Computed values

DFT (LDA) predicts that Pd substituting for Pt (next to 6 Te) in Pt2Te3 (R-3m) (1 in 16) has an electronic DOS in a window of about ±0.4 eV centered on the Fermi energy of 0.377 states/eV per atom.
GAM gives Cd₆Zn₂S₂AsSe₅ (P3m1) (distant pair) (remark: doubtful: the moment doesn't fit the electron count, so bands are partly filled on this k-mesh) a calculated largest gap near EF of 0.363 eV and a calculated gap between the highest occupied and lowest unoccupied levels of 0.000 eV.
DFT-HSE06 predicts that the Sc₃Ga₄Ge₂(101̄0) surface (P6̄2m) (17.8 Å thick) (remark: doubtful: it includes the strain energy of another functional's geometry) has a γ_surf of 0.9 J m⁻².
DFT-HSE06 predicts that the (101) surface of Sr5Mg4Zn (P4/mmm) (11.9 Å film) has an electronic DOS in a window of about ±0.2 eV centered on the Fermi energy of 0.797 states/eV per atom.
DFT-PBEsol gives Ti5MoMn6 (Immm) a lowest zone-centre optic mode frequency (negative when imaginary) of 156.2 cm⁻¹.
DFT-PBEsol predicts that a neutral Ta-on-Ru antisite in TaRu3 (P63/mmc) (24-atom cell) has an electronic DOS in a window of about ±0.4 eV centered on the Fermi energy of 1.007 states/eV per atom.
DFT-r2SCAN predicts that La₃FeAl₃Si₂ (P31m) has a lattice constant a of 7.145 Å and a c-axis lattice parameter of 4.409 Å.
DFT-r2SCAN predicts that CuAuB2S4 (P1) has a hole conductivity effective mass (directional harmonic mean) of 1.167 m₀, a shear modulus (VRH average) of 33.30 GPa, an isotropic Young's modulus in the Voigt–Reuss–Hill (VRH) scheme of 84.46 GPa, a CuBS₂–AuBS₂ mixing energy (P21 endmembers as reference) of 12.12 meV per atom, a VRH Poisson's ratio of 0.268 and a polycrystalline longitudinal sound velocity of 4.570 km s⁻¹.
MVS predicts that the (11-20) surface of CdZn2S2Se (R3m) (3.9 Å film) has a calculated bandgap energy of 3.6 eV.
r2SCAN+SOC predicts that the (10-11) surface of BaSi2 (P6/mmm) (8.7 Å film) has a work function φ of 3.0 eV.
DFT-r2SCAN predicts that NbPt₃ (Pmmn) has a volume of 16 Å3/atom. Measurements on NbPt3 (P21/m) find a volume of 15.35 Å³/atom (diffraction).
DFT-PBEsol predicts that a (010) slab of LiFePb₂O₆ (thickness t ≈ 8 Å (ordered-cell indices)) (remark: not the ground state) has a lattice constant a of 6.144 Å, a unit-cell edge length b of 11.01 Å, a mean nearest-neighbour (NN) spacing of 1.907 Å and a geometric thickness (center to center of the outermost atoms) of 5.970 Å.
HSE03 predicts that Ag_Rh (8-fold site) in Rh₃NiZn₄ (P4/mmm) (1 of 12 replaced) (remark: doubtful) has an electronic DOS in a window of about ±0.4 eV centered on the Fermi energy of 0.328 states/eV per atom.
DFT-PBEsol gives a (10-10) film of Sc3Ru2NiSn3 (about 13 Å thick (on the ordered crystal's own axes), with Hf for the outermost Sc) a calculated bandgap energy of 0.0 eV.
HISS predicts that the Y₄AlSe₂(010) surface (Cmcm) (13.2 Å thick) (remark: doubtful: it includes the strain energy of another functional's geometry) has a γ_surf of 1.0 J m⁻².
DFT-PBEsol predicts that BaZnTiSe₄ (P4/nbm) has a hole conductivity effective mass (directional harmonic mean) of 0.703 m₀, a shear modulus (VRH average) of 16.50 GPa, an isotropic Young's modulus in the Voigt–Reuss–Hill (VRH) scheme of 41.91 GPa, an elastic stiffness c11 of 53.42 GPa and an elastic stiffness c12 of 16.63 GPa.
DFT-r2SCAN gives the (11-20) surface of Fe4PtNi3 (R3m) (6.4 Å film) a work function φ of 4.2 eV.
MACE-MPA-0 (machine-learned potential) predicts that HfTiCu₃ (P4/nmm) has a lowest zone-centre optic mode frequency (negative when imaginary) of 52.48 cm⁻¹.
DFT-PBEsol gives a neutral Pd vacancy (next to 12 Au) in Pd3Au7 (C2/m) (30-atom cell, Au-rich) an E_form of 0.7 eV.
DFT-HSE06 predicts that the Zr₂Sn(101) surface (I4/mcm) (8.7 Å thick) has a calculated bandgap energy of 0.0 eV.
LMBJ predicts that Cu₂InAlSSe₃ (P1) has a calculated largest gap near EF of 1.107 eV and a calculated gap between the highest occupied and lowest unoccupied levels of 1.107 eV.
DFT-PBEsol predicts that Sc₃HfZr₂Ir₆ (Cmmm) has a bulk modulus B0 of 189 GPa.
AM05+SOC gives Si_Al in Sc₂Co₃Al (R3̄m) (1 of 4 replaced) an electronic DOS in a window of about ±0.4 eV centered on the Fermi energy of 1.193 states/eV per atom.
DFT-PBEsol predicts that Zn_Ge (site 1 of 2) in alpha-Ge₃N₄ (1 of 12 replaced) has a substitution energy E_sub of 3.7 eV.
DFT-r2SCAN predicts that As_S (next to 4 Zn) in Mg₃Zn₄S₂Se₅ (R3m) (1 of 6 replaced) has a total spin magnetic moment of the cell of 1 μB and a maximum site-projected spin moment of 0.316 μB.
DFT-PBEsol predicts that Mn_V in alpha-V₂O₅ (Pmmn) (1 of 8 replaced) has a substitution energy E_sub of 3.7 eV.
DFT-PBEsol predicts that Sr₂Te₃Se₃ (Cm) has a photon energy at which the absorption coefficient reaches 10 μm⁻¹ of 1.203 eV, a R(589 nm) of 53.57 %, a 589 nm refractive index of 5.051, an extinction coefficient k at 589 nm of 2.627, a 193 nm refractive index of 1.505 and an extinction coefficient k at 193 nm of 1.747.
PET-MAD-S 1.6 (machine-learned potential) predicts that a neutral Sb vacancy (site 1 of 2) in Y4Sb3S (Cmmm) (32-atom cell, from the pure elements) has an E_form of 3.6 eV.
DFT-PBEsol predicts that S substituting for N in LaIr2B2N (I4/mmm) (1 in 5) has an electronic DOS in a window of about ±0.4 eV centered on the Fermi energy of 0.172 states/eV per atom.
DFT-r2SCAN gives the half-Heusler MgPdSb(110) surface (19.9 Å thick) a mean nearest-neighbour (NN) spacing of 2.681 Å, a slab thickness between the outermost nuclei of 17.99 Å and a shortest interatomic distance d_min of 2.582 Å.
DFT-r2SCAN predicts that PtAgO₂ (P2/m) has a density of 10.20 g/cm^3, a mean nearest-neighbour (NN) spacing of 2.063 Å, a lattice constant a of 6.244 Å, a unit-cell edge length b of 3.099 Å, a c-axis lattice parameter of 6.371 Å and a conventional-cell β of 117.8 degrees.
optPBE-vdW predicts that Ni₂SiO₄ spinel has a maximum site-projected spin moment of 1.569 μB. Experimentally, Ni2SiO4 (Pnma) has an ordered moment of 2.03 μB (for Ni, 2 K, neutron powder diffraction).